Computed values

hybrid DFT (HSE06) run on trigonal SnGeSi4 (P3m1, #156) finished: cell volume per atom = 23 Å^3/atom
DFT (r2SCAN) run on Mg4LaAg (P4/mmm) finished: unit-cell parameter a = 3.403 angstrom, lattice constant c = 12.21 angstrom, D_calc = 4.040 g cm⁻³, avg. NN distance r_NN = 3.045 angstrom
hybrid DFT (HSE06) run on IrRhPt10 (C2/m), +3% biaxial strain in the (001) plane (remark: doubtful) finished: strain-induced change in total energy = 14.90 meV/atom
hybrid DFT (HSE06) run on orthorhombic CdZn3S4 (Amm2, #38) finished: computed smallest valence-to-conduction band gap at the same k-point = 2.830 eV [measured: Cd0.25Zn0.75S (alloy, P63mc): band gap = 3.2 eV (film, optical absorption)]
hybrid DFT (HSE06) run on tetragonal Pd2Cu2Zn (I4/mmm, #139) (remark: without LO-TO splitting) finished: highest-frequency Γ mode without LO–TO splitting = 210 cm^-1
hybrid DFT (HSE06) run on Hf2GaC (R-3m), -1.5% uniaxial strain along [11-20] finished: cell volume per atom = 16 Å^3/atom
hybrid DFT (HSE06) run on cubic Mg2NiPd (Fm-3m, #225), on the lattice of Mg2NiCu (remark: doubtful: the cells may be in different spin or electronic states, so their differences needn't come from the stated change; without LO-TO splitting) finished: highest-frequency Γ mode without LO–TO splitting = 309 cm^-1
r2SCAN+SOC run on rhombohedral W3C2 (R-3c, #167) finished: heat of formation = 0.1 eV atom⁻¹
DFT (r2SCAN) run on tetragonal CsRbH2I4 (I422, #97) finished: hole conductivity effective mass (directional harmonic mean) = 0.942 m_0
MACE-MPA-0 (machine-learned potential) run on rhombohedral Ga5N2P2As (R3m, #160) finished: bulk modulus = 88 GPa
DFT-PBEsol run on Sn2Zn4SeTe5 (P3m1) (remark: without LO-TO splitting) finished: highest-frequency Γ mode without LO–TO splitting = 158 cm^-1
DFT (r2SCAN) run on tetragonal In2Al2AsSb3 (P-4m2, #115), on the lattice of In2Al2PSb3 finished: avg. NN distance r_NN = 2.651 angstrom, average As-site bond length (4 nearest neighbors) = 2.646 angstrom